Ba<sub>2</sub>Pd in No. 139, same cell size and shape as Sr<sub>2</sub>Pd
functional: r2SCAN-L
DOS within ~0.2 eV of E<sub>F</sub>: 0.855 states/eV per atom
mean carrier speed at the Fermi energy: 3.187 10⁵ m/s

RbMoTeO<sub>6</sub> in No. 149
functional: OFR2
DOS within ~0.2 eV of E<sub>F</sub>: 0.195 states/eV per atom

BaPtO3 in P63mc
functional: evGW0@r2SCAN
computed VBM–CBM gap: 4.25 eV

SnGe3Si6 in I-4m2
functional: optB86b-vdW
computed VBM–CBM gap: 0.31 eV

Hf3S5Se in Cm
functional: rVV10
remark: without LO-TO splitting
ω<sub>max</sub>(Γ): 317 cm^-1

Ca4Ni in Pm-3m
functional: LAK
volume per atom: 35.9 A^3/atom

RbKAuAs in No. 40
functional: PET-OMAD-S (machine-learned potential)
volume per atom: 30.3 A^3/atom

RhNi2AgAl4 in P4/mmm
functional: DFT (PBEsol)
DOS within ~0.2 eV of E<sub>F</sub>: 0.443 states/eV per atom
G<sub>H</sub>: 48.09 GPa
Young's modulus E in the Hill approximation: 131.2 GPa
single-crystal elastic constant C11: 260.3 GPa
single-crystal elastic constant C12: 79.59 GPa
single-crystal elastic constant C13: 150.8 GPa

Pt<sub>2</sub>Si<sub>2</sub>S<sub>3</sub>O<sub>3</sub> in No. 8
functional: rVV10
enthalpy of formation: -1.13 eV atom⁻¹

Nb<sub>3</sub>Rh in No. 225
functional: MS2
volume per atom: 16.5 A^3/atom
lab value: Nb3Rh (Pm-3n): volume = 16.73 Å³/atom (diffraction)

YWO4 in Cmmm
functional: DFT (PBEsol)
K<sub>0</sub>: 193 GPa

RbCdLaF<sub>6</sub> in No. 149
functional: DFT (PBEsol)
softest optical mode frequency at q = 0 (negative if unstable): 34.35 cm^-1
average high-frequency dielectric constant: 2.109
long-wavelength index of refraction (isotropic average): 1.452
birefringence (n<sub>e</sub> − n<sub>o</sub>): -0.084

MgZn<sub>5</sub>S<sub>4</sub>Te<sub>2</sub> in No. 156
functional: PET-MAD-S 1.6 (machine-learned potential)
G<sub>H</sub>: 25.47 GPa
Young's modulus E in the Hill approximation: 66.88 GPa
single-crystal elastic constant C11: 98.64 GPa
single-crystal elastic constant C12: 41.76 GPa
single-crystal elastic constant C13: 34.15 GPa
single-crystal elastic constant C33: 119.9 GPa

La<sub>2</sub>Au<sub>3</sub>Ga in No. 25
functional: PET-OMAD-S (machine-learned potential)
remark: doubtful: it relaxed to a cell whose proportions differ from the given one's by over 8%
G<sub>H</sub>: 24.82 GPa
Young's modulus E in the Hill approximation: 67.07 GPa
Poisson's ratio (Voigt–Reuss–Hill average): 0.351
longitudinal wave velocity of the polycrystalline aggregate: 3.084 km/s
transverse elastic wave velocity in the polycrystal: 1.476 km/s
Debye temperature from elastic wave velocities: 174.3 K

Pb<sub>4</sub>SnS<sub>3</sub>Se<sub>2</sub> in No. 44, biaxially strained by -1% in the (100) plane
functional: HSE12s+SOC
computed VBM–CBM gap: 0.21 eV

barium oxide (BaO) in No. 194
functional: PET-OMAD-S (machine-learned potential)
single-crystal elastic constant C44: 25.61 GPa
Poisson's ratio (Voigt–Reuss–Hill average): 0.376
lab value: BaO (rock salt, Fm-3m): Poisson's ratio = 0.297 (298 K, adiabatic, Hill average of single-crystal constants, ultrasonic pulse)